DFT results

| compound | space group | case | functional | calculated band-gap energy [eV] | experiment |
|---|---|---|---|---|---|
| PtSTe | P3m1 | - | PBE+rVV10L | 0.00 | - |
| chalcopyrite BeSiAs2 | - | (110) surface, d_slab = 7.5 Å | PBEsol | 0.38 | - |
| cubic diamond (C) | - | (111) surface, 8.2 Å thick hydrogen-passivated film | LDA (VWN) | 2.94 | bulk C (diamond, Fd-3m): band gap = 5.4 eV (298 K) |
| Sr3CaSe4 | Pm-3m | - | LDA | 2.15 | - |
| GaBP2 | R3m | - | LDA | 0.39 | - |
| zinc-blende SiGe | - | (110) surface, 9.9 Å thick hydrogen-passivated film | PBE | 1.12 | Si0.5Ge0.5 (alloy, amorphous): optical gap = 1.43 eV (film, hydrogenated a-Si,Ge:H, about 50 at.% Ge, magnetron sputtered, Tauc plot) |
| TiO2 | P3_221 | - | PBE | 3.46 | TiO2 (anatase, I41/amd): band gap = 3.2 eV |
| AuCuSn2 | Imm2 | (010) surface, d_slab = 5.3 Å | r2SCAN | 0.00 | - |